CuF5Rb2 (No. 123); HISS (remark: doubtful); calculated largest gap near EF 4.544 eV
O4SbTa (No. 52); DFT (r2SCAN); unit-cell parameter a 5.559 Å; b lattice parameter 11.89 Å; unit-cell edge length c 4.970 Å [observed: a = 5.542, b = 11.78, c = 4.916 Å (diffraction, on the paper's own axes)]
GeV (No. 198), (001)-oriented surface, 7.2 Å film; DFT (r2SCAN); mean NN distance 2.465 Å; distance between the top and bottom atomic planes of the slab 5.863 Å; minimum distance between any two atoms 2.357 Å
Ca2Ir3RhSn4 (No. 115), neutral V_Ir defect (4-fold site), 30-atom cell, from the pure elements; DFT (PBEsol); defect formation energy 0.6 eV
Al6Co5Ru (No. 65); SevenNet-0 (machine-learned potential) (remark: without LO-TO splitting); highest Γ-point phonon frequency 357 cm⁻¹
In2N3Ti5 (No. 166), Bi_In defect, 1 in 8; DFT (LDA); DOS within ~0.4 eV of EF 0.560 states/eV per atom
PbRb2Se4Sn2 (No. 12); hybrid DFT (HSE06); calculated band gap 1.1 eV
SrAl2Te4 (Cccm), Sn substituting for Al, 1 in 8; BEEF-vdW (remark: doubtful: it includes the strain energy of another functional's geometry); energy of substitution 1.3 eV